[GGA-PBEsol] FeB (Cmcm) (remark: without LO-TO splitting): top optical phonon = 744 cm-1
[PET-MAD-S 1.6 (machine-learned potential)] CaCd2PdPt (Cmcm): lowest optical phonon at the zone centre (negative if imaginary) = 36.93 cm⁻¹
[mTASK] K2Li2SnTe4 (Fmm2), biaxially strained by +3.6% in the (001) plane, cell otherwise fixed: computed smallest direct gap = 2.277 eV
[rVV10] C5H3ClN2O2 (P1), at p = 6 GPa: volume = 9.2 Å³/atom; vs observed: C5H3ClN2O2 (P1) at ambient pressure: volume 11.50 Å³/atom (100 K, diffraction)
[r2SCAN50+SOC] ordered SrS0.25Se0.75 (R-3m): computed band gap = 5.33 eV
[r2SCAN+D4] ordered GaP0.4As0.4Sb0.2 (R3m) (remark: doubtful: it includes the strain energy of another functional's geometry): energy of formation = -0.38 eV/atom
[GGA-PBEsol] Ba2SnS4 (P21/m): transverse speed of sound in a polycrystal = 1.658 km/s, elastic Debye temperature = 181.0 K
[r2SCAN+rVV10] ZrMoSe3Te (P3m1): lattice constant a = 3.563 Å, lattice constant c = 13.21 Å, density = 6.306 g/cm³, mean distance to the nearest neighbour = 2.652 Å, shortest distance from Zr to its first shell of neighbours = 2.672 Å, longest distance from Zr to its first shell of neighbours = 2.679 Å
[r²SCAN] corundum-type indium sulphide, biaxial ε_∥ = -1%, (11-20) plane: volume = 22.1 Å³/atom; vs observed: unstrained In2S3 (R-3c): volume 21.83 Å³/atom (diffraction)
[r²SCAN] Cd2OTe (I-42d), biaxial ε_∥ = +3%, (001) plane: lattice constant a = 5.970 Å, lattice constant c = 10.76 Å, density = 6.379 g/cm³, mean distance to the nearest neighbour = 2.382 Å, shortest distance from O to its first shell of neighbours = 2.222 Å, longest distance from O to its first shell of neighbours = 2.222 Å
[GGA-PBEsol] Cu4SnPbTe6 (Cm): energy of formation = -0.07 eV/atom
[GGA-PBEsol] Ta4TiW5 (P4/mmm): energy of formation = -0.06 eV/atom
[HSE] SrCa2In3Bi6 (C2/m): energy of formation = -0.43 eV/atom
[GGA-PBEsol] NbV3Ni8 (Immm): density of states within about 0.4 eV of the Fermi level = 0.762 states/eV per atom
[GGA-PBEsol] ZrMoS3Te (P3m1) (remark: doubtful: it includes the strain energy of another functional's geometry): energy of formation = -0.93 eV/atom
[HSE] MgLa2YN (P4/mmm): lowest optical phonon at the zone centre (negative if imaginary) = -91.73 cm⁻¹